## Nb3WMo3 [R3m, rhombohedral]
PET-OMAD-S (machine-learned potential) results
shear modulus (Hill average): 32.57 GPa
Young's modulus (Hill average): 92.86 GPa
elastic constant C11: 292.9 GPa
elastic constant C12: 158.4 GPa
elastic constant C13: 152.0 GPa
elastic constant C33: 364.5 GPa

## half-Heusler LuAuSn
r2SCAN results
shear modulus (Hill average): 48.43 GPa
Young's modulus (Hill average): 124.3 GPa
elastic constant C11: 148.1 GPa
elastic constant C12: 69.07 GPa
elastic constant C44: 55.51 GPa
Poisson's ratio (Hill average): 0.283

## YGe2NbO8 [I-4, tetragonal]
MACE-MPA-0 (machine-learned potential) results
shear modulus (Hill average): 69.91 GPa
Young's modulus (Hill average): 186.2 GPa
elastic constant C11: 338.3 GPa
elastic constant C12: 154.0 GPa
elastic constant C13: 125.0 GPa
elastic constant C33: 221.9 GPa

## cubic CrN
PET-OMat-S (machine-learned potential) results
remark: not the ground state
shear modulus (Hill average): 136.0 GPa
Young's modulus (Hill average): 332.9 GPa
elastic constant C11: 453.1 GPa
elastic constant C12: 74.52 GPa
elastic constant C44: 108.8 GPa
Poisson's ratio (Hill average): 0.224
experiment: Young's modulus = 400 GPa (298 K); CrN (Fm-3m): C11 = 540 GPa (film, X-ray diffraction strain analysis of a polycrystalline coating), Poisson's ratio = 0.22 (film)

## Cd2HgS2Se [P3m1, trigonal]
PET-OMAD-S (machine-learned potential) results
shear modulus (Hill average): 15.22 GPa
Young's modulus (Hill average): 41.87 GPa
elastic constant C11: 81.99 GPa
elastic constant C12: 45.66 GPa
elastic constant C13: 40.83 GPa
elastic constant C33: 87.08 GPa

## ordered Ga0.5Al1.5O3 [R-3, rhombohedral]
SevenNet-l3i5 (machine-learned potential) results
shear modulus (Hill average): 108.5 GPa
Young's modulus (Hill average): 270.2 GPa
elastic constant C11: 394.7 GPa
elastic constant C12: 128.4 GPa
elastic constant C13: 64.66 GPa
elastic constant C33: 309.8 GPa

## ordered NaTa0.5Nb0.5O3 [Fm-3m, cubic]
MACE-MPA-0 (machine-learned potential) results
shear modulus (Hill average): 99.45 GPa
Young's modulus (Hill average): 252.5 GPa
elastic constant C11: 393.9 GPa
elastic constant C12: 76.90 GPa
elastic constant C44: 72.13 GPa
Poisson's ratio (Hill average): 0.270

## InGaAlSb3 [P3m1, trigonal]
PET-MAD-S 1.6 (machine-learned potential) results
shear modulus (Hill average): 24.38 GPa
Young's modulus (Hill average): 62.21 GPa
elastic constant C11: 82.42 GPa
elastic constant C12: 29.62 GPa
elastic constant C13: 25.11 GPa
elastic constant C33: 92.28 GPa

## Ti2CoNiSi2 [P21/m, monoclinic]
PET-OMat-S (machine-learned potential) results
shear modulus (Hill average): 87.19 GPa
Young's modulus (Hill average): 223.1 GPa

## ThNi2 [Fd-3m, cubic]
SevenNet-0 (machine-learned potential) results
shear modulus (Hill average): 10.50 GPa
Young's modulus (Hill average): 30.66 GPa
elastic constant C11: 136.0 GPa
elastic constant C12: 121.3 GPa
elastic constant C44: 13.32 GPa
Poisson's ratio (Hill average): 0.460

## Ti3AlN4 [Pm-3m]
SevenNet-l3i5 (machine-learned potential) results
shear modulus (Hill average): 144.2 GPa
Young's modulus (Hill average): 370.2 GPa
elastic constant C11: 492.3 GPa
elastic constant C12: 180.9 GPa
elastic constant C44: 137.0 GPa

## Ti2MoNbRu4 [Pmmm]
PET-MAD-S 1.6 (machine-learned potential) results
shear modulus (Hill average): 65.58 GPa
Young's modulus (Hill average): 175.7 GPa

## MgZnSi [P-6m2, hexagonal]
PET-MAD-S 1.6 (machine-learned potential) results
remark: doubtful: it relaxed to a cell whose proportions differ from the given one's by over 8%
shear modulus (Hill average): 18.16 GPa
Young's modulus (Hill average): 49.25 GPa
elastic constant C11: 149.8 GPa
elastic constant C12: 57.58 GPa
elastic constant C13: 22.80 GPa
elastic constant C33: 64.56 GPa

## FeMn2Ni [P4/mmm, tetragonal]
PET-OMat-S (machine-learned potential) results
remark: not the ground state
shear modulus (Hill average): 116.7 GPa
Young's modulus (Hill average): 235.8 GPa
elastic constant C11: 165.0 GPa
elastic constant C12: 31.99 GPa
elastic constant C13: 36.74 GPa
elastic constant C33: 181.9 GPa

## ordered Hg0.25Cd0.75S0.75Se0.25 [P3m1, trigonal]
Stillinger-Weber (force field) results
shear modulus (Hill average): 34.14 GPa
Young's modulus (Hill average): 86.28 GPa
elastic constant C11: 108.6 GPa
elastic constant C12: 38.78 GPa
elastic constant C13: 34.84 GPa
elastic constant C33: 113.2 GPa

## In2GaP2Sb [P3m1, trigonal]
LDA results
shear modulus (Hill average): 33.83 GPa
Young's modulus (Hill average): 86.50 GPa
elastic constant C11: 117.3 GPa
elastic constant C12: 43.08 GPa
elastic constant C13: 34.67 GPa
elastic constant C33: 125.8 GPa

## TaAs [I41md, tetragonal]
optB88-vdW results
shear modulus (Hill average): 88.73 GPa
Young's modulus (Hill average): 226.8 GPa
elastic constant C11: 276.1 GPa
elastic constant C12: 145.3 GPa
elastic constant C13: 117.2 GPa
elastic constant C33: 231.7 GPa

## ordered Sc0.5In0.5N [P3m1, trigonal]
PET-MAD-S 1.6 (machine-learned potential) results
shear modulus (Hill average): 47.41 GPa
Young's modulus (Hill average): 127.1 GPa
elastic constant C11: 220.9 GPa
elastic constant C12: 115.8 GPa
elastic constant C13: 105.9 GPa
elastic constant C33: 139.6 GPa

## rock-salt InSe
PET-MAD-S 1.6 (machine-learned potential) results
shear modulus (Hill average): 21.88 GPa
Young's modulus (Hill average): 57.57 GPa
elastic constant C11: 86.74 GPa
elastic constant C12: 34.55 GPa
elastic constant C44: 19.45 GPa

## Li3P [Fm-3m, cubic]
PBE results
shear modulus (Hill average): 37.78 GPa
Young's modulus (Hill average): 88.50 GPa
elastic constant C11: 67.33 GPa
elastic constant C12: 33.64 GPa
elastic constant C44: 64.30 GPa

## HfNbTi2O8 [Pmmm, orthorhombic]
MACE-MPA-0 (machine-learned potential) results
shear modulus (Hill average): 82.67 GPa
Young's modulus (Hill average): 218.4 GPa
Poisson's ratio (Hill average): 0.321
longitudinal speed of sound in a polycrystal: 7.311 km/s
transverse speed of sound in a polycrystal: 3.753 km/s
elastic Debye temperature: 551.7 K

## Pd [Fm-3m]
GFN1-xTB (tight binding) results
shear modulus (Hill average): 8.16 GPa
Young's modulus (Hill average): 24.04 GPa
elastic constant C11: 151.7 GPa
elastic constant C12: 149.2 GPa
elastic constant C44: 21.65 GPa
experiment: shear modulus = 44 GPa (ultrasonic pulse-echo overlap), Young's modulus = 117 GPa (99.5% purity), C11 = 227 GPa (cubic, single crystal, 298 K, adiabatic), C12 = 173 GPa (single crystal, 298 K), C44 = 71.7 GPa (single crystal, 300 K, adiabatic)

## Ta2Ru3Ni3 [Pmmm, orthorhombic]
PET-OMat-S (machine-learned potential) results
shear modulus (Hill average): 112.7 GPa
Young's modulus (Hill average): 292.2 GPa
Poisson's ratio (Hill average): 0.296
longitudinal speed of sound in a polycrystal: 5.502 km/s
transverse speed of sound in a polycrystal: 2.961 km/s
elastic Debye temperature: 412.6 K

## V6BC3 [Amm2, orthorhombic]
PET-OMAD-S (machine-learned potential) results
shear modulus (Hill average): 199.8 GPa
Young's modulus (Hill average): 488.1 GPa
Poisson's ratio (Hill average): 0.221
longitudinal speed of sound in a polycrystal: 9.284 km/s
transverse speed of sound in a polycrystal: 5.555 km/s
elastic Debye temperature: 878.6 K